First-principles data

Formula; Space group; System; Functional; Remark; Calculated electronic band gap [eV]; expt.
CaIn2Pd4 (1 0 1); I4/mcm, No. 140; 11.6 Å thick layer; hybrid DFT (HSE06); -; 0.00; -
GaLa6Sn2; -; (10-10) thin film, thickness ≈ 7 Å, indices referred to the ordered cell, Sc substituted for the outermost La; HSEsol; -; 0.00; -
ordered InP0.4Sb0.6; Imm2, No. 44; -; hybrid DFT (HSE06); -; 0.34; -
AgAu2GeSr; Imm2, No. 44; -; DFT (r2SCAN); -; 0.00; -
wolframite-type magnesium tungstate (0 0 1); -; 9.9 Å thick layer; PBE0@PBE; -; 5.74; MgWO4 (P2/c): optical gap 4.17 eV (at an unstated temperature, by ultraviolet–visible spectroscopy, on a sample made by solid-state reaction)
Al2InNP2 (1 0 0); I-4m2, No. 119; 9.4 Å thick layer; HISS; -; 1.56; -
Ag2S3; Fdd2; (100) surface, 6.0 Å film; hybrid DFT (HSE06); -; 1.77; -
CsBi2F7; -; (100) film, about 7 Å thick (on the ordered crystal's own axes), with Cl for the outermost F; HSEsol; -; 4.58; -
TaMoSe4; Pm; sheet, 2 layers; optPBE-vdW; -; 0.00; -
potassium tetrachloroaurate; P21/c, No. 14; -; HSE03; -; 2.43; -
Se2Ta5; I4/mmm, No. 139; 2D sheet, layer count 1; DFT (LDA); -; 0.00; -
Ir5Ru (1 1 0); P4/mmm, No. 123; 3.8 Å thick layer; hybrid DFT (HSE06); -; 0.00; -
ordered Cs0.25Rb0.75AuO; Imm2, No. 44; -; DFT (PBEsol); -; 1.32; -
Zn2Ge2AsSb3; C2; -; DFT (r2SCAN); -; 0.16; -
Ca4MgSr; P4/mmm, No. 123; -; HSE12s; -; 0.00; -
CV2; -; (110) thin film, thickness ≈ 7 Å; DFT (r2SCAN); -; 0.00; -
FeGa5Ru4 (1 1 0); P4/mmm, No. 123; 8.4 Å thick layer; DFT (LDA); -; 0.00; -
Hg3STe2; I-4m2; -; N12-SX; -; 0.00; -
NbPTa2 (0 1 0); Cmcm, No. 63; 9.6 Å thick layer; hybrid DFT (HSE06); -; 0.00; -
Ag2CdGeSTe3; Ama2, No. 40; -; hybrid DFT (HSE06); -; 0.46; -
cobalt(II) hexafluoroantimonate; P-1, No. 2; 2D sheet, layer count 1; PBEsol+DMFT; -; 3.98; -
C2Mo3N2Ta; P-6m2, No. 187; -; hybrid DFT (HSE06); -; 0.00; -
Ir4Mo5Ni (1 1 0); P4/mmm, No. 123; 7.7 Å thick layer; DFT (PBEsol); -; 0.00; -
wolframite-type scandium tantalate (1 1 0); -; 3.7 Å thick layer; DFT (LDA); -; 3.58; -
Mn2Ta2O7; C2/m; (110) surface, 10.5 Å film; HSE12s; not the ground state; 4.57; -
Bi2CoHf4; I4/mcm, No. 140; -; hybrid DFT (HSE06); -; 0.00; -
AgAlCd2S4 (1 0 0); I-42m, No. 121; 5.7 Å thick layer; DFT (PBEsol); -; 1.56; -
Hg3SeTe2 (0 1 0); Imm2, No. 44; 6.8 Å thick layer; hybrid DFT (HSE06); -; 1.42; -
AsBiS3 (0 0 1); Pnma, No. 62; 13.0 Å thick layer; hybrid DFT (HSE06); -; 1.55; -
ZnPb3S4; P-1; -; hybrid DFT (HSE06); -; 1.26; -
Hf2RuZn (1 1 0); P4/mmm, No. 123; 11.4 Å thick layer; hybrid DFT (HSE06); -; 0.00; -
ordered TiTa0.5Nb1.5 (0 1 0); P-1, No. 2; 10.7 Å thick layer; DFT (r2SCAN); -; 0.00; -